First-principles data

Crystal	Symmetry	Case	Theory	Remark	Result
Li₂SrSiO₄	P3₁21	-	an estimate of Ce³⁺'s light (PBEsol ΔSCF and a learned potential's force constants)	-	predicted Stokes shift ΔS of the Ce³⁺ activator 0.23 eV; predicted full width at half maximum of each of the two Ce³⁺ emission sub-bands at 300 K 206 meV
La₃SbN₂	Cmcm	-	r2SCAN meta-GGA	-	ΔHf -1.50 eV per atom
Ho3Pd2Ge3	Cmcm	-	r2SCAN meta-GGA	-	mean E_vac for a set of vacancies 1.62 eV
CsZr₄N₅	R3̄m	-	r2SCAN+rVV10	-	mean atomic volume 14.1 Å^3/atom
Ba₂Au₂Bi	Immm	-	r2SCAN+rVV10	-	magnetic moment 0.00 Bohr magnetons per atom
Ho3CuGeS7	P63	-	derived from HSE06, and from the study of doping limits (r2SCAN, against HSE06's band edges)	-	Fermi energy range ΔEF between the two doping limits 1.59 eV
AcCo₂Si₂	I4/mmm	-	r2SCAN meta-GGA	the magnetic order is undecided	site magnetic moment (max.) 0.74 μ_B; magnetization 0.00 T; magnitude of the spin polarization at the Fermi level 0.00 %; E(lowest non-FM order) − E(FM) -3 meV per magnetic atom
Zr14C10O2N3	P-3m1	-	r2SCAN meta-GGA	-	magnetic moment 0.00 Bohr magnetons per atom
Ca2ThF6	P63/mmc	neutral Th vacancy	r2SCAN+rVV10	unsure	change in net magnetic moment per vacancy 0.00 μ_B
NaBi₃O₃SICl	P2₁/m	-	r2SCAN+rVV10	-	ΔHf -1.29 eV per atom
Ta₆W₅Pb₂	I4/mmm	-	r2SCAN meta-GGA	-	density 16.21 g cm⁻³; atomisation energy per atom 7.14 eV per atom; electronic density of states at the Fermi level N(EF) 0.787 per eV per atom
La2LuGa4AlO12	Ibca	-	r2SCAN meta-GGA	-	shear modulus of elasticity 85 GPa; Young's modulus 218 GPa